Calculations on the (11-20) surface of GeSi5C2 [P3m1] (8.4 Å film) with mBEEF yield an ionization potential of 4.9 eV. With DFT-PBEsol, we obtain for the (110) Sr<sub>2</sub>GeO<sub>4</sub> surface [P2<sub>1</sub>/m] (7.9 Å thick film) an ionization potential of 4.1 eV. Calculations on a sheet of ZrTi2Sn2Se10 with DFT (LDA) yield an ionization potential of 5.8 eV. With DFT (LDA), we obtain for the (100) surface of beta-PbO2 [P42/mnm] (12.5 Å film) an ionization potential of 7.9 eV. Calculations on the (11-20) MgAgCl<sub>3</sub> surface [R-3] (9.7 Å thick film) with SOGGA yield an ionization potential of 6.8 eV. With DFT-PBEsol, we obtain for the (100) SrGeOSe<sub>2</sub> surface [P2<sub>1</sub>2<sub>1</sub>2<sub>1</sub>] (7.0 Å thick film) an ionization potential of 5.5 eV. With DFT (LDA), we obtain for the (010) surface of LaCO [C2/m] (5.9 Å film) an ionization potential of 4.5 eV. With DFT (r2SCAN), we obtain for the (100) K<sub>2</sub>NaTiOF<sub>5</sub> surface [I4mm] (11.7 Å thick film) an ionization potential of 7.2 eV. Calculations on the (100) PbFCl-type GdOCl surface (5.8 Å thick film) with DFT (r2SCAN) yield an ionization potential of 5.8 eV. When ZrSe2 (P-3m1) is measured, the ionisation energy is 6.12 eV (single crystal, (001) face, photoemission). Calculations on a sheet of ZrSe2 [P63mc] (1 layer) with HSE12 yield an ionization potential of 6.4 eV. Calculations on a sheet of Mg<sub>2</sub>SeI<sub>2</sub> [P-3m1] (thickness 1 layer) with SCAN+rVV10 yield an ionization potential of 6.4 eV. Calculations on the (10-10) surface of Sr2CaO3 [P-3m1] (6.1 Å film) with HLE16 yield an ionization potential of 4.0 eV. With HSE03+SOC, we obtain for the (101) BaZnSe<sub>2</sub> surface [P4<sub>2</sub>/m] (8.5 Å thick film) an ionization potential of 5.8 eV. Calculations on the (100) surface of Cs2TiClBr5 [I4mm] (3.7 Å film) with DFT-PBEsol yield an ionization potential of 6.3 eV. With r2SCAN+D3(BJ)-ATM, we obtain for the (010) facet of Y₄AlCl₅ [C2/m] (7.5-Å-thick slab) an ionization potential of 2.9 eV. Calculations on the (010) BeZnTe<sub>2</sub> surface [Pmc2<sub>1</sub>] (14.3 Å thick film) with HSE03 yield an ionization potential of 5.4 eV.